| formula | symmetry | case | measured | theory | average volume per atom [A^3/atom] |
|---|---|---|---|---|---|
| trigonal Ti$_2$Mo$_5$CrN$_8$ | P3m1 | under biaxial strain of +1% in the (0001) plane | - | DFT-PBE | 10 |
| monoclinic HgZn$_3$Se$_2$Te$_2$ | Pm | - | - | Stillinger-Weber (force field) | 27 |
| tetragonal ordered In$_{0.5}$Al$_{0.5}$P | P$\bar{4}$m2 | - | - | GFN1-xTB (tight binding) | 24 |
| 24R-SiC | - | under biaxial strain of +3.6% in the (0001) plane | unstrained SiC (24-layer polytype, R3m): volume 10.37 Å³/atom (diffraction) | DFT (LDA) | 11 |
| orthorhombic ordered CdS$_{0.25}$Se$_{0.75}$ | Pmmm | - | - | DFT-PBEsol | 22 |
| orthorhombic SrSnO$_3$ | Cmcm | - | SrSnO3 (Pnma): volume 13.07 Å³/atom (diffraction) | DFT-r2SCAN | 13 |
| CdSn2ZnO4 | P4mm | at 1.5 GPa | - | SevenNet-0+D3(BJ) (machine-learned potential) | 15 |
| orthorhombic Ba$_2$Mn$_2$Sb$_3$Bi | Immm | under biaxial strain of -1.5% in the (001) plane | - | DFT-PBE | 31 |